First-principles data

Q: What does r²SCAN+D3(BJ) give for C4H6N2O4 (P-1) (at 1 GPa)?
A: The V/N is 8.3 Å^3/atom.
As measured, C4H6N2O4 (P-1) at ambient pressure has a volume of 9.08 Å³/atom (150 K, diffraction).

Task: estimate the MACE-MPA-0 (machine-learned potential) result for BiNa2Te4Y (P2/m).
Answer: Voigt–Reuss–Hill shear modulus 16.16 GPa, Hill Young's modulus EH 40.02 GPa, Hill-averaged Poisson ratio 0.238, longitudinal wave velocity of the polycrystalline aggregate 2.957 km/s, shear sound speed (polycrystalline) 1.734 km/s and elastic Debye temperature θD 178.5 K

Task: estimate the hybrid DFT (HSE06) result for HgSeTe4Zn4 (P1) (+2.4% biaxial strain in the (001) plane).
Answer: calculated smallest direct gap 1.363 eV, strain energy 7.344 meV/atom and average in-plane stress (σxx + σyy)/2 (tensile > 0) 1.755 GPa

Q: What does hybrid DFT (HSE06) give for CoGe2NiSi2Zr4 (Cm)?
A: The V/N is 16.2 Å^3/atom.

Q: What does DFT (PBEsol) give for AgBi (Cmcm)?
A: The DOS within ~0.2 eV of EF is 0.430 states/eV per atom and the average electron speed at the Fermi level is 9.728 10⁵ m/s.

Q: What does r²SCAN-L give for Au2H8Sn (P-1) (+0.8% uniaxial strain along [100]) (remark: doubtful: the average over energy may be far from the value at the Fermi level itself, and can even change the other way)?
A: The DOS within ~0.4 eV of EF is 0.036 states/eV per atom.

Task: estimate the PET-OMat-S (machine-learned potential) result for FeNiPt2 (I4/mmm).
Answer: V/N 13.2 Å^3/atom

Q: What does HSEsol+SOC give for SrAu2Ga2 (P4/nmm) (at 2 GPa)?
A: The DOS within ~0.2 eV of EF is 0.346 states/eV per atom.

Q: What does DFT (r2SCAN) give for Ag5Cu2 (I4/mmm)?
A: The ΔEf is 0.05 eV/atom.

Task: estimate the DFT (r2SCAN) result for HIMnO (Pmc21) (-2% biaxial strain in the (010) plane).
Answer: net spin moment 0.00 μ_B/atom

Q: What does GW (G0W0@r²SCAN) give for CdK2O4Ti (I-4) (+1.12% shear strain between [001] and [110])?
A: The calculated smallest direct gap is 5.102 eV.

Q: What does DFT (r2SCAN) give for Au3La2Pd2 (C2/m) (-1.5% biaxial strain in the (010) plane)?
A: The V/N is 21.5 Å^3/atom.

Q: What does SCAN give for HfNi3P4PdTi2 (Pm) (+2% biaxial strain in the (001) plane)?
A: The DOS within ~0.4 eV of EF is 0.352 states/eV per atom.

Task: estimate the MN15-L result for CaNiO3 (Pm-3m).
Answer: spin polarization around the Fermi energy -75.11 %

Q: What does HISS give for MoRu (Pm-3m)?
A: The V/N is 14.7 Å^3/atom.

Q: What does SevenNet-l3i5 (machine-learned potential) give for Co4PdCu (P-6)?
A: The V/N is 11.8 Å^3/atom.

Q: What does DFT (r2SCAN) give for Ge2SeSn2Te3 (Cm) (+1.5% shear strain between [010] and [001])?
A: The calculated electronic band gap is 0.53 eV.

Task: estimate the optPBE-vdW result for CoPd2Sc4Zn (R-3m).
Answer: calculated electronic band gap 0.00 eV

Task: estimate the DFT (PBEsol) result for CrCuTa2 (P4/mmm).
Answer: elastic modulus C13 173.3 GPa, elastic modulus C33 269.8 GPa, elastic modulus C44 32.36 GPa, Hill-averaged Poisson ratio 0.402, longitudinal wave velocity of the polycrystalline aggregate 4.507 km/s and shear sound speed (polycrystalline) 1.824 km/s

Q: What does DFT (r2SCAN) give for C14H24N2NiO15P4 (C2/c) (+2% biaxial strain in the (001) plane, other dimensions held)?
A: The net spin moment is 0.03 μ_B/atom.

Task: estimate the BEEF-vdW result for molybdenum monoarsenide (MoAs) (P63/mmc).
Answer: ΔEf -0.15 eV/atom

Q: What does PBEsol+DMFT give for MnPt5 (Cmmm)?
A: The maximum dynamically screened moment of a d shell in the paramagnetic state is 3.905 μB and the largest equal-time local magnetic moment of any d shell is 4.016 μB.

Q: What does r²SCAN+rVV10 give for O4PtSe (Cmcm) (at 2.5 GPa)?
A: The V/N is 11.5 Å^3/atom.

Task: estimate the DFT (r2SCAN) result for AgGaSc (P-62m).
Answer: crystal density 6.713 g/cm³, mean distance to the closest neighbouring atom 2.761 Å, unit-cell edge length a 7.456 Å, c 3.430 Å and mean distance d_avg of the 9 nearest atoms from the Ag site 2.802 Å